DFT results

According to rigid-ion Morse (force field), ordered Ge₀.₅Si₀.₅O₂ in Fmmm, #69 has a volume of 19.6 Å³/atom. According to LDA, MgGe₂HfO₅ in P3m1, #156 (remark: doubtful: it includes the strain energy of another functional's geometry) has a formation enthalpy of -2.22 eV atom⁻¹. According to PBEsol, double perovskite WMnBa₂O₆ in Fm3̄m, #225 has a magnetization M of 0.50 Bohr magnetons per atom. According to PBE, ZnHgSSe in Pmm2, #25 (using the CdZnSSe cell parameters) has an arithmetic mean of the Voigt and Reuss shear moduli of 20.11 GPa, a VRH Young's modulus of 54.10 GPa, a Poisson's ratio (Voigt–Reuss–Hill average) of 0.345, a polycrystalline longitudinal sound velocity of 3.662 km s⁻¹, a v_t (polycrystal) of 1.782 km s⁻¹ and a Debye temperature Θ_D from the average sound velocity of 204.7 K. According to PBE0@PBE, SnGe₂Si₃N₈ in Pm, #6 ((001) in-plane biaxial strain of +2.4%) has a computed band gap E_g of 4.40 eV. At the GFN1-xTB (tight binding) level, SnSi5Ge6 in C2 shows a compression modulus of 76 GPa. As measured, Mg0.25Zn0.75O (alloy, P63mc) has a band gap of 3.83 eV (film, optical absorption). According to HSE06@PBE, ordered Mg₀.₂₅Zn₀.₇₅O in I4̄2m, #121 ((001) in-plane biaxial strain of +0.75%) has a computed lowest direct band-gap energy E_dir of 2.949 eV. At the LDA (VWN) level, TiRuCoNi in F-43m shows a magnetization M of 0.65 Bohr magnetons per atom. At the GW (G0W0 from PBE) level, Pb₂RbPBr₂ in P6̄m2, #187 ((0001) in-plane biaxial strain of -1%) shows a computed lowest direct band-gap energy E_dir of 0.735 eV. According to SCAN, 3R-MoS₂ (+2.25% biaxial strain in (0001), no Poisson relaxation) has a computed lowest direct band-gap energy E_dir of 1.601 eV. At the PBEsol+D3 level, ordered Ba₀.₅Sr₀.₅O₂ in I422, #97 shows a formation enthalpy of -2.03 eV atom⁻¹. At the PET-OMat-S (machine-learned potential) level, CuRuNb₂ in P4/mmm, #123 (remark: without LO-TO splitting) shows a highest phonon wavenumber at q = 0 (without LO–TO splitting) of 220 cm-1. At the PBEsol level, Al₂NiCo in P2/m, #10 shows an a-axis lattice constant of 4.165 angstrom, a lattice parameter b of 2.695 angstrom, a cell length c of 4.658 angstrom, a mass density of 5.873 g/cm^3, a mean nearest-neighbour (NN) spacing of 2.479 angstrom and a lattice angle β of the conventional cell of 111.9 degrees. Measurements on WFe2 (P63/mmc) find a = 4.737, c = 7.694 Å (λ, MgZn2 type, annealed at 1000 C, X-ray diffraction). According to PBEsol, WFe₂ Laves phase (remark: doubtful) has an a-axis lattice constant of 4.633 angstrom, a cell length c of 7.665 angstrom, a mass density of 13.78 g/cm^3, a mean nearest-neighbour (NN) spacing of 2.424 angstrom, a min. W–1NN distance of 2.702 angstrom and a maximum distance from W to its first-shell neighbors of 2.874 angstrom. According to PET-MAD-S 1.6 (machine-learned potential), InBP₂ in P4̄m2, #115 has a lowest q = 0 optical phonon frequency ν_opt (minus sign if imaginary) of 142.6 cm-1. According to LDA, LiInO in P4/mmm, #123 (remark: without LO-TO splitting) has a highest phonon wavenumber at q = 0 (without LO–TO splitting) of 389 cm-1.